Calculated properties

Task: estimate the PBE+U result for monoclinic Na$_{2}$CoNiF$_{6}$ (space group No. 5).
Answer: lattice constant a 5.685 Å, lattice constant b 5.743 Å, lattice constant c 8.060 Å and β of the conventional cell 90.30 °

Task: estimate the GGA-PBEsol result for orthorhombic Te$_{2}$V$_{2}$O$_{9}$ (space group No. 43).
Answer: lattice constant a 6.754 Å, lattice constant b 28.00 Å, lattice constant c 7.052 Å, density 4.991 g/cm³ and mean distance to the nearest neighbour 1.786 Å
Measurements on Te2V2O9 (Fdd2) find a = 6.794, b = 28.01, c = 7.218 Å (diffraction, on the paper's own axes).

Task: estimate the GGA-PBE result for wurtzite ZnS (space group P63mc) (+3% uniaxial strain along [1-100]).
Answer: lattice constant a 3.923 Å, lattice constant c 6.272 Å, density 3.952 g/cm³, mean distance to the nearest neighbour 2.365 Å, shortest distance from Zn to its first shell of neighbours 2.365 Å and longest distance from Zn to its first shell of neighbours 2.384 Å
In the lab, unstrained ZnS (wurtzite 2H, P63mc) shows a density of 4.09 g/cm³ (X-ray density). In the lab, unstrained ZnS (wurtzite, P63mc) shows a = 3.82, c = 6.26 Å (300 K).

Task: estimate the GGA-PBE result for monoclinic NiFe (space group No. 8) (+1% biaxial strain in the (001) plane).
Answer: lattice constant a 8.139 Å, lattice constant b 3.581 Å, lattice constant c 7.023 Å, density 8.312 g/cm³, mean distance to the nearest neighbour 2.481 Å and shortest distance from Fe to its first shell of neighbours 2.468 Å
As measured, unstrained NiFe (tetrataenite, P4/mmm) has a density of 8.275 g/cm³ (calculated from cell).

Task: estimate the r2SCAN meta-GGA result for trigonal Nb$_{2}$Ti$_{3}$W$_{3}$N$_{8}$ (space group No. 156).
Answer: lattice constant a 2.893 Å, lattice constant c 22.50 Å, density 10.11 g/cm³, mean distance to the nearest neighbour 2.160 Å, shortest distance from W to its first shell of neighbours 2.135 Å and longest distance from W to its first shell of neighbours 2.185 Å

Q: What does GGA-PBEsol give for monoclinic TiGe$_{3}$O$_{8}$ (space group No. 12)?
A: The lattice constant a is 8.930 Å, the lattice constant b is 5.824 Å, the lattice constant c is 4.467 Å, the density is 5.629 g/cm³, the mean distance to the nearest neighbour is 1.896 Å and the β of the conventional cell is 90.19 °.

Task: estimate the GGA-PBEsol result for monoclinic Ga$_{3}$V$_{3}$N$_{8}$ (space group No. 6) (+1.5% uniaxial strain along [001]).
Answer: lattice constant a 7.690 Å, lattice constant b 3.175 Å, lattice constant c 8.080 Å, density 4.489 g/cm³, mean distance to the nearest neighbour 1.821 Å and shortest distance from Ga to its first shell of neighbours 1.892 Å

Q: What does GGA-PBEsol give for trigonal Hf$_{2}$ZrMoN$_{4}$ (space group No. 156)?
A: The lattice constant a is 3.043 Å, the lattice constant c is 11.36 Å, the density is 10.94 g/cm³ and the mean distance to the nearest neighbour is 2.236 Å.

Q: What does GGA-PBEsol give for orthorhombic MgZnGeO$_{4}$ (space group No. 74)?
A: The lattice constant a is 5.874 Å, the lattice constant b is 5.893 Å, the lattice constant c is 8.564 Å, the density is 5.071 g/cm³, the mean distance to the nearest neighbour is 1.937 Å and the shortest distance from O to its first shell of neighbours is 1.871 Å.

Task: estimate the GGA-PBE result for trigonal TiSiC$_{2}$ (space group No. 156) (-1.2% biaxial strain in the (0001) plane).
Answer: lattice constant a 3.210 Å, lattice constant c 5.224 Å, density 3.561 g/cm³, mean distance to the nearest neighbour 1.921 Å, shortest distance from Si to its first shell of neighbours 1.891 Å and longest distance from Si to its first shell of neighbours 1.927 Å

Q: What does GGA-PBEsol give for tetragonal Ba$_{2}$TiSnO$_{6}$ (space group No. 123) (+2.4% biaxial strain in the (001) plane)?
A: The lattice constant a is 4.157 Å, the lattice constant c is 7.969 Å, the density is 6.478 g/cm³, the mean distance to the nearest neighbour is 2.182 Å, the shortest distance from O to its first shell of neighbours is 1.922 Å and the longest distance from O to its first shell of neighbours is 2.079 Å.

Task: estimate the r2SCAN meta-GGA result for trigonal ordered Ga$_{0.5}$Al$_{0.5}$P (space group No. 156).
Answer: lattice constant a 3.855 Å, lattice constant c 6.349 Å, density 3.224 g/cm³, mean distance to the nearest neighbour 2.364 Å, shortest distance from P to its first shell of neighbours 2.363 Å and longest distance from P to its first shell of neighbours 2.380 Å

Task: estimate the r2SCAN meta-GGA result for tetragonal Ba$_{2}$ScNbO$_{6}$ (space group No. 123).
Answer: lattice constant a 4.116 Å, lattice constant c 8.305 Å, density 6.002 g/cm³, mean distance to the nearest neighbour 2.173 Å, shortest distance from Sc to its first shell of neighbours 2.058 Å and longest distance from Sc to its first shell of neighbours 2.214 Å

Q: What does GGA-PBEsol give for orthorhombic RbAuSe (space group No. 63)?
A: The lattice constant a is 6.762 Å, the lattice constant b is 8.361 Å, the lattice constant c is 6.788 Å, the density is 6.255 g/cm³, the mean distance to the nearest neighbour is 2.760 Å and the shortest distance from Se to its first shell of neighbours is 2.423 Å.
As measured, RbAuSe (Cmcm) has a = 6.782, b = 8.332, c = 6.744 Å (diffraction, on the paper's own axes).

Q: What does GGA-PBEsol give for KCrH3 (space group Pm-3m)?
A: The lattice constant a is 3.845 Å, the density is 2.748 g/cm³ and the mean distance to the nearest neighbour is 2.082 Å.

Q: What does GGA-PBE give for rhombohedral RuNi$_{2}$AgAl$_{4}$ (space group No. 166) (+1.2% biaxial strain in the (0001) plane)?
A: The lattice constant a is 4.275 Å, the lattice constant c is 20.85 Å, the density is 6.555 g/cm³, the mean distance to the nearest neighbour is 2.518 Å, the shortest distance from Al to its first shell of neighbours is 2.482 Å and the longest distance from Al to its first shell of neighbours is 3.115 Å.